Formula; Space group; System; Theory; Remark; Result; observed
AlScLu2O6; P-6m2; -; MACE-MPA-0 (machine-learned potential); -; lowest optical phonon at the zone centre (negative if imaginary) 71.26 cm⁻¹; -
HfVS4; -; sheet, +1.6% uniaxial strain in its plane, at right angles to a shortest lattice vector, other dimensions held; DFT-PBEsol; -; work function 5.80 eV; -
GaLiCs2H4F2; C2/m; uniaxial [001] strain of +1%; PBE+D4; doubtful; hole mass (harmonic mean over directions) 0.985 m_e; -
MoRuGe2Si2; Amm2; -; DFT-PBE; -; "density 7.663 g/cm³; mean distance to the nearest neighbour 2.641 Å; lattice constant a 4.609 Å; lattice constant b 4.613 Å; lattice constant c 8.121 Å; mean distance from the Ru site to its 10 nearest neighbours 2.682 Å"; -
ordered CuIn0.5Al0.5O2; P-3m1; -; revPBE; -; formation energy -1.35 eV per atom; -
L12 Fe3Ga; Pm-3m; -; DFT-PBE; without LO-TO splitting; highest zone-center phonon frequency 285 cm⁻¹; -
ordered CdS0.5Te0.5; P-4m2; -; Stillinger-Weber (force field); -; volume 29.1 Å³ per atom; -
ordered Zr0.5Ti0.5SnS4; P2/m; +1.6% equibiaxial strain in (001); DFT (LDA); -; density of states within about 0.4 eV of the Fermi level 0.216 states/eV per atom; -
rock-salt NaCl; Fm-3m; -; PET-OMAD-S (machine-learned potential); without LO-TO splitting; highest zone-center phonon frequency 166 cm⁻¹; NaCl (Fm-3m): highest zone-centre phonon = 164 cm⁻¹ (film, far-infrared transmission)
Ni2Sc; Fd-3m; -; DFT-PBE; -; volume 13.8 Å³ per atom; volume = 13.84 Å³/atom (diffraction)
WNbSe3Te; P3m1; ε = +2% along [1-100], all other strain components zero; rev-vdW-DF2; -; computed band gap 0.00 eV; -
Zn3Cd3STe5; Cm; -0.5% equibiaxial strain in (001); DFT (LDA); -; computed band gap 0.67 eV; -